compound & space group & functional & remark & result & lab value \\
\hline
CaPuO₄ & C2/m & HSE & the magnetic order is undecided & max. atomic moment 1.95 μ_B; J_s 0.31 T; energy of the lowest non-ferromagnetic order relative to the ferromagnetic state 3 meV per magnetic atom & - \\
Ba₂UO₅ & Pnma & r²SCAN & - & bulk modulus 67 GPa & - \\
Cr₁₉O₄₈ & P1̄ & r²SCAN+U & the magnetic order is undecided & net magnetization 0.09 Bohr magnetons per atom & - \\
BiAlS2 & P2/c & r²SCAN & - & density 5.64 g/cm^3; energy relative to competing phases 30 meV per atom; density of states at the Fermi level 0.11 per eV per atom & - \\
(241) Nd₄SmTbTa₂N₈ surface & C2/m & r²SCAN & - & r2SCAN-calculated energy of nondissociative adsorption of NH₃ -0.72 eV & - \\
Hf₈C₂O & C2/m & r²SCAN & - & density 12.81 g/cm^3; energy relative to competing phases 84 meV per atom; cohesive energy E_c 7.15 eV atom⁻¹; density of states at the Fermi level 0.37 per eV per atom & - \\
YAuS₂ & R3̄m & r²SCAN & - & formation energy -1.50 eV atom⁻¹ & - \\
(COTe)(CO₂)₇ & R3 & r²SCAN & - & density 1.64 g/cm^3; energy relative to competing phases 85 meV per atom; cohesive energy E_c 5.60 eV atom⁻¹ & - \\
As₂Se₂S & P2₁/m & r²SCAN+rVV10 & - & density 4.66 g/cm^3; cohesive energy E_c 3.03 eV atom⁻¹ & - \\
Y₆WO₁₂ & R3̄ & HSE & - & volume per atom 13.4 A^3/atom & volume 13.48 Å³/atom (diffraction) \\
Ti5O6 & Cc & r²SCAN+U & the magnetic order is undecided & max. atomic moment 1.03 μ_B; J_s 0.20 T & - \\
Pd₄In₃GaSb₄ & P4̄3m & r²SCAN & - & rigidity modulus 23 GPa; Young's modulus (Y) 64 GPa & - \\